Simulation summary

* Se8Sn2TaV (space group P-1): r2SCAN computed band gap 0.0 eV
* BaLuO8P2 (space group P-3m1), biaxial ε∥ = +2%, (0001) plane: r2SCAN strain normal to the (0001) plane -1.663 %
* Nb3Ru (space group Pm-3n), -1% uniaxial strain parallel to [111]: HSE06 density of states within about 0.2 eV of the Fermi level 0.554 states/eV per atom, energy relative to the unstrained cell 0.600 meV/atom, uniaxial stress, positive in tension -1.108 GPa
* As5S3SbSe6 (space group Cm), -1.5% uniaxial strain parallel to [100]: r2SCAN+D3(BJ) hole mass (harmonic mean over directions) 0.701 m_e, energy relative to the unstrained cell 2.589 meV/atom, uniaxial stress, positive in tension -1.202 GPa
* HfSe (space group Cmcm): PBEsol density of states within about 0.4 eV of the Fermi level 0.310 states/eV per atom
* NiTi2Ge2 (space group C2/m): r2SCAN energy of formation -0.6 eV per atom
* Sr2LuIn3O8 (space group R-3m): r2SCAN volume 15 Å³ per atom
* Ag2V3 (space group I4/mmm), with the lattice vectors of Ti3Ag2: WC computed band gap 0.0 eV
* RbTaBr6 (space group R-3m): PET-MAD-S 1.6 (machine-learned potential) energy of formation -1.5 eV per atom
* Sr2Mg2SiGe (space group Ima2): PET-OMAD-S (machine-learned potential) energy of formation -0.5 eV per atom
* CCr2PtW (space group P4/mmm), biaxial ε∥ = +1%, (001) plane: PBEsol volume 12 Å³ per atom
* Fr2H6Ti (space group P-3m1): HSE06 energy of formation -0.1 eV per atom
* Co3FeNi3 (space group R3m): r2SCAN net moment 1.4 μB per atom
* CdHgTe4Zn2 (space group Pm), biaxial ε∥ = +1.2%, (001) plane: HSE06 mean electron mass 0.08 electron masses
* WC-type tantalum mononitride: r2SCAN volume 11 Å³ per atom [expt.: volume = 10.78 Å³/atom (diffraction)]
* Mo15Nb (space group Pm-3m): PBEsol lowest optical phonon at the zone centre (negative if imaginary) 146.5 cm⁻¹